{"compound": "alpha-strontium phosphate", "space_group": "No. 166", "method": "HSE06 hybrid DFT", "calculated E_g^dir [eV]": 7.61}
{"compound": "Li4TiO4", "space_group": "Cmcm", "method": "HSE06 hybrid DFT", "calculated E_g^dir [eV]": 6.52}
{"compound": "SrMo2O4(AsO4)2", "space_group": "No. 14", "method": "HSE06 hybrid DFT", "calculated E_g^dir [eV]": 4.54, "density [g cm⁻³]": 4.28, "decomposition energy (negative if stable) [meV per atom]": 21}
{"compound": "powellite (calcium molybdate)", "measured": "band gap 3.79 eV (tetragonal scheelite, powder, UV-vis diffuse reflectance), band gap 4.5 eV (tetragonal scheelite, single crystal, optical absorption)", "method": "HSE06 hybrid DFT", "calculated E_g^dir [eV]": 4.87, "calculated fundamental gap including spin–orbit effects [eV]": 4.87}
{"compound": "NdBiO2Br2", "space_group": "P4mm", "method": "HSE06 hybrid DFT", "remark": "4f levels left out", "calculated E_g^dir [eV]": 3.55}
{"compound": "TiSn3O8", "space_group": "No. 71", "method": "HSE06 hybrid DFT", "calculated E_g^dir [eV]": 3.57}
{"compound": "SrIn2O4", "space_group": "Pnma", "measured": "band gap 3.6 eV (tunnel structure)", "method": "HSE06 hybrid DFT", "calculated E_g^dir [eV]": 3.59}
{"compound": "SrTi(AsO4)2", "space_group": "C2/m", "method": "HSE06 hybrid DFT", "calculated E_g^dir [eV]": 4.23, "calculated fundamental gap including spin–orbit effects [eV]": 4.22, "density [g cm⁻³]": 4.07, "decomposition energy (negative if stable) [meV per atom]": 10}
{"compound": "PbMgO3", "space_group": "No. 161", "method": "HSE06 hybrid DFT", "calculated E_g^dir [eV]": 2.10}
{"compound": "SrNdCrO4", "space_group": "I4mm", "method": "HSE06 hybrid DFT", "remark": "4f levels left out", "calculated E_g^dir [eV]": 3.98}
{"compound": "Li2BaS2", "space_group": "I4/mmm", "method": "HSE06 hybrid DFT", "calculated E_g^dir [eV]": 2.93}
{"compound": "Cu2CdSnSe2S2", "space_group": "No. 5", "method": "HSE06 hybrid DFT", "calculated E_g^dir [eV]": 0.86, "calculated fundamental gap including spin–orbit effects [eV]": 0.83}
{"compound": "w-aluminum nitride", "measured": "band gap 6.2 eV (wurtzite, 300 K, direct)", "method": "HSE06 hybrid DFT", "calculated E_g^dir [eV]": 5.63}
{"compound": "stannite-type Cu2ZnSiTe4", "measured": "band gap 1.47 eV (tetragonal), band gap 1.47 eV (stannite, 300 K, direct)", "method": "HSE06 hybrid DFT", "calculated E_g^dir [eV]": 1.15, "calculated fundamental gap including spin–orbit effects [eV]": 0.81}
{"compound": "K2Ag2SnSe4", "space_group": "No. 13", "measured": "K2Ag2SnSe4 (monoclinic): band gap 1.8 eV (single crystal)", "method": "HSE06 hybrid DFT", "calculated E_g^dir [eV]": 1.81, "calculated fundamental gap including spin–orbit effects [eV]": 1.75}
{"compound": "InSbSe", "space_group": "No. 12", "method": "HSE06 hybrid DFT", "calculated E_g^dir [eV]": 0.76}
{"compound": "TiSnO4", "space_group": "No. 65", "method": "r2SCAN+rVV10", "calculated E_g^dir [eV]": 2.21}
{"compound": "palmierite-type barium orthovanadate", "measured": "band gap 3.8 eV (powder, diffuse reflectance)", "method": "HSE06 hybrid DFT", "calculated E_g^dir [eV]": 5.57}
{"compound": "Lu3BiO6", "space_group": "No. 148", "method": "HSE06 hybrid DFT", "calculated E_g^dir [eV]": 3.80, "calculated fundamental gap including spin–orbit effects [eV]": 3.33}
{"compound": "lithium aluminum disulfide", "space_group": "No. 122", "method": "HSE06 hybrid DFT", "calculated E_g^dir [eV]": 4.60, "density [g cm⁻³]": 2.05, "decomposition energy (negative if stable) [meV per atom]": -81}
{"compound": "Mg2SeS", "space_group": "No. 166", "method": "HSE06 hybrid DFT", "calculated E_g^dir [eV]": 3.74, "calculated fundamental gap including spin–orbit effects [eV]": 2.77}
{"compound": "Ga4GeSb2Te", "space_group": "No. 82", "method": "HSE06 hybrid DFT", "calculated E_g^dir [eV]": 0.89, "calculated fundamental gap including spin–orbit effects [eV]": 0.68}
{"compound": "Fe2O(PO4)", "space_group": "No. 15", "measured": "Fe2O(PO4) (Pnma): density 4.18 g/cm³ (single crystal, direct density measurement)", "method": "HSE06 hybrid DFT", "calculated E_g^dir [eV]": 0.95, "density [g cm⁻³]": 4.13, "decomposition energy (negative if stable) [meV per atom]": -6}
{"compound": "Na5TbMo4O16", "space_group": "No. 88", "method": "HSE06 hybrid DFT", "remark": "4f levels left out", "calculated E_g^dir [eV]": 5.39}
{"compound": "AsTeSe", "space_group": "No. 12", "method": "HSE06 hybrid DFT", "calculated E_g^dir [eV]": 0.65}
{"compound": "SrPbO2", "space_group": "No. 11", "method": "HSE06 hybrid DFT", "calculated E_g^dir [eV]": 1.98}
{"compound": "MgAl(HPO4)(PO4)·2H2O", "space_group": "No. 4", "method": "HSE06 hybrid DFT", "calculated E_g^dir [eV]": 7.28}
{"compound": "Sr2PO3N", "space_group": "No. 62", "method": "HSE06 hybrid DFT", "calculated E_g^dir [eV]": 5.26, "calculated fundamental gap including spin–orbit effects [eV]": 5.25}
{"compound": "Sr3Sn2O7", "space_group": "No. 139", "method": "HSE06 hybrid DFT", "calculated E_g^dir [eV]": 4.38}
{"compound": "Sc2HfO5", "space_group": "Cmcm", "method": "HSE06 hybrid DFT", "calculated E_g^dir [eV]": 6.69}
{"compound": "Ca3Mo2O7", "space_group": "No. 36", "method": "HSE06 hybrid DFT", "calculated E_g^dir [eV]": 1.64}
{"compound": "α-PbO", "space_group": "P4/nmm", "measured": "smallest direct gap 2.84 eV (300 K, optical absorption)", "method": "HSE06 hybrid DFT", "calculated E_g^dir [eV]": 3.23}